Computed values

According to DFT (r2SCAN), hexagonal Mg4IrRhGe2 [P-6m2] has a density of states within about 0.2 eV of the Fermi level of 0.282 states/eV per atom.
According to Hartree-Fock+SOC, tetragonal LiAlI4 [I-4] has a lowest optical phonon at the zone centre (negative if imaginary) of 23.49 cm⁻¹.
According to rVV10, PbGeCl2I2 [P-1] (remark: without LO-TO splitting) has a highest zone-center phonon frequency of 231 cm⁻¹.
At the MACE-MPA-0 (machine-learned potential) level, trigonal ZrSiNbN3 [P3m1] shows a formation energy of -0.88 eV per atom.
At the DFT (LDA) level, orthorhombic TaGe2 [Fddd] (remark: doubtful: it includes the strain energy of another functional's geometry) shows a formation energy of -0.26 eV per atom.
At the WC level, AlIn2GaO6 [P-6m2] shows a calculated smallest direct gap of 2.144 eV.
According to WC, orthorhombic AgSbS [Pmn21] (cell parameters taken from CuSbS) has a density of states within about 0.2 eV of the Fermi level of 0.306 states/eV per atom.
According to PET-MAD-S 1.6 (machine-learned potential), trigonal Sn2GeSi [P3m1] has a formation energy of 0.13 eV per atom.
At the PBEsol+D3(BJ) level, CuGaSeTe [I212121] shows a volume of 23.4 Å³ per atom.
At the GAM level, rhombohedral CdHfN2 [R-3m] shows an elastic constant C33 of 251.9 GPa, an elastic constant C44 of 19.27 GPa and a Poisson's ratio (Hill average) of 0.340.
According to rMS-RPBEl, tetragonal CaMg2Au3 [P4/mmm] has a formation energy of -0.67 eV per atom.
At the rVV10 level, trigonal Sn3SSe5 [P3m1] (remark: without LO-TO splitting) shows a highest zone-center phonon frequency of 281 cm⁻¹.
At the HISS level, cubic CuIn2 [Fm-3m] (remark: without LO-TO splitting) shows a highest zone-center phonon frequency of 155 cm⁻¹.
According to hybrid DFT (HSE06), orthorhombic TaNbMo8 [Cmmm] ((001) in-plane biaxial strain of +2%) has a calculated band gap of 0.00 eV.
According to hybrid DFT (HSE06), tetragonal Ti4CoP [I422] has a formation energy of -0.57 eV per atom.
At the DFT-PBEsol level, Ni3Sn [P63/mmc] (-2.4% uniaxial strain along [1-100]) shows a lowest optical phonon at the zone centre (negative if imaginary) of 104.0 cm⁻¹.
At the hybrid DFT (HSE06) level, orthorhombic TaRuNiCu [Pmmm] shows a density of states within about 0.2 eV of the Fermi level of 0.139 states/eV per atom.
At the HSEsol level, wolframite-type NiMoO4 (+2.4% strain applied along the [100] axis) (remark: not the ground state; without LO-TO splitting) shows a highest zone-center phonon frequency of 898 cm⁻¹. When unstrained NiMoO4 (P2/c) is measured, the highest zone-centre phonon is 852 cm⁻¹ (polycrystal, 295 K, Raman spectroscopy).
According to DFT (r2SCAN), tetragonal InGa2P2As [I-4m2] has a calculated band gap of 1.17 eV.
At the PET-OMat-S (machine-learned potential) level, Ba2Mg4Se5S [C2] shows a transverse speed of sound in a polycrystal of 2.392 km/s and an elastic Debye temperature of 266.1 K.
At the HSE06+D3(BJ) level, trigonal TaReS3Te [P3m1] shows a volume of 18.2 Å³ per atom.
At the DFT (r2SCAN) level, ZnLa2 [Cmcm] shows a density of states within about 0.2 eV of the Fermi level of 1.025 states/eV per atom, a shear modulus (Hill average) of 20.39 GPa, a Young's modulus (Hill average) of 51.80 GPa, a Poisson's ratio (Hill average) of 0.271, a longitudinal speed of sound in a polycrystal of 3.213 km/s and a transverse speed of sound in a polycrystal of 1.802 km/s.
At the PBEsol+D3(BJ)-ATM level, tetragonal CsAgMgTe2 [I-4m2] (uniaxial ε_[100] = +3%, ε_⊥ = 0) shows an energy relative to the unstrained cell of 4.778 meV/atom and a uniaxial stress, positive in tension of 1.664 GPa.
According to GW (G0W0@HSE06), rhombohedral Sn2HfSiO6 [R3] (-3% biaxial strain parallel to (0001), zero out-of-plane strain) has a calculated smallest direct gap of 4.702 eV.
According to hybrid DFT (HSE06), tetragonal RbZnAs [P4/nmm] has a volume of 26.7 Å³ per atom.
At the LDA (VWN) level, Li3Zn [P4/mmm] (remark: doubtful) shows a mean Fermi velocity of 6.028 10⁵ m/s.
According to DFT-PBEsol, orthorhombic VNiIrPt [Pmmm] has a bulk modulus of 287 GPa.
At the DFT (r2SCAN) level, trigonal SrRu2O6 [P-31m] ((0001) in-plane biaxial strain of -1.5%) shows a strain normal to the (0001) plane of 2.304 %.
According to DFT (r2SCAN), tetragonal In2S2Te [I41md] has a volume of 32.2 Å³ per atom.
According to rSCAN, tetragonal KCdF2Br [P4/mmm] has a formation energy of -2.22 eV per atom.
According to r²SCAN+rVV10, monoclinic Pb4Hg2Se4TeS [Cm] (remark: doubtful: the gap is so narrow that the bands may be crossed or inverted) has a calculated smallest direct gap of 0.540 eV.
According to DFT (LDA), monoclinic ScAlO3 [P21/m] ((100) in-plane biaxial strain of -3%) has a volume of 11.1 Å³ per atom. Measurements on unstrained ScAlO3 (Pnma) find a volume of 9.30 Å³/atom (283 K, diffraction).